Within DFT-PBEsol, AuMg (space group P6₃/mmc, no. 194) is found to have a density of 8.976 g cm⁻³, a mean NN distance of 2.730 Å, an a-axis lattice constant of 4.190 Å, a c lattice constant of 5.384 Å and an average distance from the Mg site to its 6 nearest neighbors of 2.769 Å. Within DFT-PBE, InAlB₂P₄ (space group R3m, no. 160) is found to have a density of 3.453 g cm⁻³, a mean NN distance of 2.126 Å, an a-axis lattice constant of 3.613 Å and a c lattice constant of 36.66 Å. Within DFT-PBE, Sn₅Si₃ (space group P3m1, no. 156) (at 2 GPa) is found to have a density of 5.436 g cm⁻³, a mean NN distance of 2.682 Å and an avg. 1NN shell distance (Sn site) of 3.186 Å. Experiment gives BaTiO3 (R3m) a = 5.654, c = 6.954 Å (diffraction). Experiment gives BaTiO3 (P4mm) a density of 6 g/cm³ (300 K). rhombohedral BaTiO3 (space group R3m) was studied in DFT-r2SCAN, where its density equals 5.944 g cm⁻³, its mean NN distance equals 2.053 Å, its a-axis lattice constant equals 5.680 Å, its c lattice constant equals 6.994 Å and its smallest separation between any titanium atom and another atom equals 1.872 Å. ZrNb₂Mo₃Co₇ (space group R3m, no. 160) was studied in DFT-PBEsol, where its density equals 9.646 g cm⁻³, its mean NN distance equals 2.478 Å, its a-axis lattice constant equals 4.781 Å, its c lattice constant equals 25.50 Å and its average distance from the Zr site to its 16 nearest neighbors equals 2.811 Å. Within DFT-PBEsol, YAlB₂N₄ (space group R3m, no. 160) is found to have a density of 4.234 g cm⁻³, a mean NN distance of 1.702 Å, an a-axis lattice constant of 2.942 Å, a c lattice constant of 30.38 Å and an average distance from the Y site to its 4 nearest neighbors of 2.127 Å. Within DFT-PBEsol, Mg₂CdZnO₄ (space group P3m1, no. 156) (P3m1 order with 10% unlike pairs) is found to have a density of 4.673 g cm⁻³, a mean NN distance of 1.993 Å, an a-axis lattice constant of 3.321 Å and a c lattice constant of 21.61 Å. Within DFT-PBEsol, MnNiCl₄ (space group P4/nbm, no. 125) is found to have a density of 3.710 g cm⁻³, a mean NN distance of 2.303 Å, an a-axis lattice constant of 6.246 Å, a c lattice constant of 5.861 Å and an avg. 1NN shell distance (Cl site) of 2.228 Å.